First-principles data

Bi3O4S2Sc [Amm2]
functional: MACE-MPA-0 (machine-learned potential)
atomic volume: 17 Å^3/atom

tetragonal O2Zr
functional: DFT (r2SCAN)
atomic volume: 11 Å^3/atom
observed: volume 11.13 Å³/atom (diffraction)

ordered GaTe0.5S0.5 [R3m]
functional: rev-vdW-DF2
atomic volume: 26 Å^3/atom

hexagonal Cl3La
functional: DFT (PBE)
atomic volume: 27 Å^3/atom

Bi2GeTe4 [R-3m]
functional: rev-vdW-DF2
atomic volume: 33 Å^3/atom
observed: volume 29.61 Å³/atom (diffraction)

BaSrCa2Ti4O12 [I4/mmm]
functional: DFT (PBE)
atomic volume: 12 Å^3/atom

HgSr [R-3m]
functional: DFT (PBEsol)
atomic volume: 30 Å^3/atom
observed: HgSr (Pm-3m): volume 30.93 Å³/atom (diffraction)

BiPt2Sn [P-6m2]
functional: DFT (r2SCAN)
atomic volume: 22 Å^3/atom

GeSi5Ta3 [C2]
functional: PET-MAD-S 1.6 (machine-learned potential)
atomic volume: 15 Å^3/atom

BiSSbTe2 [R3m]
functional: PET-OMat-S+D3(BJ) (machine-learned potential)
atomic volume: 30 Å^3/atom

HOZr [F-43m]
functional: DFT (PBE)
atomic volume: 11 Å^3/atom

Cs2I6Sn [Fm-3m]
functional: DFT (PBE)
atomic volume: 48 Å^3/atom
observed: volume 43.67 Å³/atom (293 K, diffraction)

ordered Zr0.5Ti0.5NCl [Pmm2]
functional: PBE+D3(BJ)
atomic volume: 18 Å^3/atom

Nb2O8TiW [Pm]
functional: PET-OMat-S (machine-learned potential)
atomic volume: 12 Å^3/atom

A15 Nb3Sn [Pm-3n]
functional: r2SCAN+rVV10
atomic volume: 19 Å^3/atom
observed: volume 18.42 Å³/atom (diffraction)

Hf2ZrTiS8 [C2/m]
functional: MACE-MPA-0+D3(BJ) (machine-learned potential)
atomic volume: 21 Å^3/atom

ordered Sc0.25Al0.75N [P-43m]
functional: DFT-LDA
atomic volume: 11 Å^3/atom

MoO3 [P4/nmm]
functional: DFT (PBE)
atomic volume: 15 Å^3/atom
observed: MoO3 (Pnma): volume 12.69 Å³/atom (diffraction)

Co2Fe [P-6m2]
functional: EAM (force field)
atomic volume: 11 Å^3/atom

Cu2Sb2Sr [P4/nmm]
functional: DFT (PBE)
atomic volume: 23 Å^3/atom

SnSi2Ge [P3m1]
functional: DFT (PBEsol)
atomic volume: 24 Å^3/atom

BrCuGaI3 [Cm]
functional: vdW-DF-cx
atomic volume: 29 Å^3/atom

ReSTe [R3m]
functional: rev-vdW-DF2
atomic volume: 21 Å^3/atom
observed: ReSTe (F-43m): volume 21.19 Å³/atom (diffraction)

C3Si [P-4m2]
functional: revPBE
atomic volume: 8 Å^3/atom